DFT results

cubic TiNi₄Au in F4̄3m, cubic was studied in LDA, where its near-Fermi-level density of states (DOS, window half-width ≈ 0.2 eV) equals 0.625 states/eV per atom. Within r2SCAN, orthorhombic phosphorus pentaselenide (P₂Se₅) in Fdd2, orthorhombic (on the lattice of As2Se5) is found to have a mean high-frequency relative permittivity of 4.388 and a directionally averaged long-wavelength refractive index of 2.095. Within r2SCAN, tetragonal LiY₂AuO₂Te₂ in P4̄m2, tetragonal (+0.8% uniaxial strain along [100]) is found to have a volume per atom of 19.9 Å^3/atom. Within DD-RSH-CAM, PdSO4 in C2/c is found to have a calculated minimum direct band gap of 5.290 eV. Within LDA, triclinic ordered Ga₀.₂Sc₀.₆Al₀.₂N in P1, triclinic (remark: doubtful) is found to have a hole effective mass (harmonic mean over directions) of 3.325 m₀. Within GAM, tetragonal ScCuTe₂ in P4̄2₁m, tetragonal is found to have a hole effective mass (harmonic mean over directions) of 0.343 m₀, a GH of 10.02 GPa, an E_VRH of 27.50 GPa, a second-order elastic constant C11 of 56.11 GPa and a second-order elastic constant C12 of 28.55 GPa. InGaS2Se in Cmc21 (-1.5% uniaxial strain along [010]) was studied in r2SCAN+rVV10, where its strain energy equals 0.607 meV per atom and its uniaxial normal stress (compression negative) equals -0.575 GPa. Within PBEsol, trigonal Ba₂SrO₃ in P3̄m1, trigonal is found to have a formation enthalpy of -2.65 eV/atom. Within PBEsol, tetragonal TiPtAg in P4/nmm, tetragonal is found to have a softest optical mode frequency at q = 0 (negative if unstable) of 77.61 cm^-1. ZrGe in Cmcm was studied in HSE06 (remark: doubtful: it includes the strain energy of another functional's geometry), where its energy per atom referenced to the Fm3̄m structure equals -48.54 meV per atom. Within PBEsol, η-Ti₃N₂ is found to have a second-order elastic constant C33 of 423.3 GPa, a second-order elastic constant C44 of 63.08 GPa, a Poisson's ratio νH in the Hill approximation of 0.300, a longitudinal sound velocity vl (polycrystalline) of 8.154 km/s, a transverse sound velocity vt of the polycrystalline aggregate of 4.355 km/s and a θD^el of 652.5 K. tetragonal Rb₂TeBr₄ in I4/mmm, tetragonal was studied in HSE06, where its volume per atom equals 41.3 Å^3/atom. Within SOGGA11, hexagonal zinc sulfide is found to have a volume per atom of 20.8 Å^3/atom. When it is measured, the volume is 19.81 Å³/atom (diffraction). tetragonal Li₂Au₂TiS₄ in I4̄2m, tetragonal was studied in SG4, where its electron effective mass equals 0.68 m₀. orthorhombic CoCd₃O₄ in Pmmm, orthorhombic was studied in r2SCAN, where its formation enthalpy equals -1.14 eV/atom. ScHf5 in P-62m was studied in r2SCAN (remark: without LO-TO splitting), where its top zone-centre optical mode equals 214 cm^-1.